compound & space group & case & functional & remark & result & measured \\
\hline
BaPbSn$_2$O$_6$ & Fm-3m, no. 225 & - & PET-OMat-S (machine-learned potential) & - & average volume per atom 14.4 Å³ per atom & - \\
TiSiC$_2$ & P6$_3$mc, no. 186 & - & PET-MAD-S 1.6+D3(BJ) (machine-learned potential) & - & formation enthalpy -0.26 eV/atom & - \\
TaTiO$_4$ & P-42$_1$m, no. 113 & same cell size and shape as TaNbO$_4$ & PBEsol & - & total magnetic moment per atom 0.06 Bohr magnetons per atom & - \\
antiperovskite Sr$_3$PbO & Pm-3m, no. 221 & - & MACE-MPA-0 (machine-learned potential) & - & bulk modulus B$_0$ 45 GPa & - \\
macedonite (PTO) & - & biaxial ε$_∥$ = +1%, (110) plane & PBEsol & - & average volume per atom 12.8 Å³ per atom & unstrained PbTiO3 (P4mm): volume = 12.62 Å³/atom (298 K, diffraction) \\
PZT 50/50 & I4/m, no. 87 & +2.4% (001) biaxial strain, out-of-plane dimension fixed & PBEsol & - & computed minimum vertical band gap 2.243 eV & - \\
MnFe$_4$Pt$_2$Ni$_3$ & Pm, no. 6 & under uniaxial strain of -1% in the [010] direction & PBE & - & average volume per atom 12.6 Å³ per atom & - \\
NaAu$_2$N & P4/mmm, no. 123 & - & SevenNet-l3i5 (machine-learned potential) & - & second-order elastic constant C$_{44}$ 4.58 GPa; polycrystalline Poisson's ratio ν (Hill average) 0.378 & - \\
iron & I4/mmm, no. 139 & biaxial ε$_∥$ = -0.5%, (001) plane & r2SCAN & - & total magnetic moment per atom 0.00 Bohr magnetons per atom & Fe (bct, I4/mmm): saturation moment per atom = 2.2 μB (40 K, 0.8 nm film on MgO(001), Au capped, polarised neutron reflection) \\
calcium hydride bromide & P4/nmm, no. 129 & biaxial ε$_∥$ = +2%, (001) plane & r²SCAN+D3(BJ) & - & min. optical phonon freq. at Γ (imag. as negative) 89.26 1/cm & - \\
MnTe & P63/mmc & +1% uniaxial strain along [11-20] & LDA & not the ground state & total magnetic moment per atom 1.71 Bohr magnetons per atom & - \\
BaSrZr$_2$O$_6$ & P4/mmm, no. 123 & same cell size and shape as BaSrTi$_2$O$_6$ & PBE & - & mean nearest-neighbour distance 2.149 Å; average of the 6 shortest interatomic distances from the Zr site 1.994 Å & - \\
In$_2$Ga$_2$SeTe$_3$ & Fmm2, no. 42 & -2.25% (001) biaxial strain, out-of-plane dimension fixed & LDA & - & strain energy 9.146 meV per atom; half-trace of the in-plane stress tensor (compression negative) -2.441 GPa & - \\
gamma-InSe & R3m & -2% uniaxial strain along [0001] & SevenNet-0+D3(BJ) (machine-learned potential) & - & min. optical phonon freq. at Γ (imag. as negative) 16.89 1/cm & - \\
Y$_3$Au$_3$Sb$_4$ & I-43d, no. 220 & biaxial ε$_∥$ = +1.2%, (001) plane & r2SCAN & - & electron effective mass 0.27 m₀ & - \\
Ga$_3$Ti$_2$AlO$_9$ & P-3m1, no. 164 & - & MACE-MPA-0 (machine-learned potential) & - & min. optical phonon freq. at Γ (imag. as negative) -260.1 1/cm & - \\
Na$_2$SrSnO$_4$ & P-6m2, no. 187 & - & PBE & - & density ρ 3.980 g/cm3; mean nearest-neighbour distance 2.185 Å; lattice parameter a 4.033 Å; unit-cell parameter c 9.366 Å; average of the 3 shortest interatomic distances from the Sr site 2.329 Å & - \\
Fe$_3$Co$_4$Pt & Cmmm, no. 65 & uniaxial strain ∥ [001]: +2.4%, transverse dimensions constant & MACE-MPA-0 (machine-learned potential) & - & strain energy 6.964 meV per atom; uniaxial tensile stress (negative in compression) 7.473 GPa & - \\
C14 ZrMn2 & P63/mmc & - & PBE & doubtful & largest local spin magnetic moment μ$_{spin}$ 0.796 μ_B & - \\
ScGaN$_2$ & R-3m, no. 166 & under uniaxial strain of +1.5% in the [0001] direction & PBE & - & average volume per atom 10.8 Å³ per atom & - \\
zinc-blende boron phosphide & F-43m, no. 216 & - & HSE06 & - & computed E$_g$ 1.98 eV & band gap = 2.0 eV (adamantine, 300 K) \\
Pd3Ru2NiSi3 & Pm & - & PBEsol & - & average distance from the Ru site to the atoms in its nearest-neighbour shell 2.663 Å & - \\
La$_2$GaAlS$_6$ & P4/mmm, no. 123 & - & PBEsol & - & average volume per atom 20.1 Å³ per atom & - \\
manganese gallium selenide & I-42m, no. 121 & -2.4% (001) biaxial strain, out-of-plane dimension fixed & PBE & - & mean nearest-neighbour distance 2.454 Å; shortest Ga–neighbor distance in the first coordination shell 2.446 Å; longest Ga–neighbour distance in the first coordination sphere 2.446 Å & - \\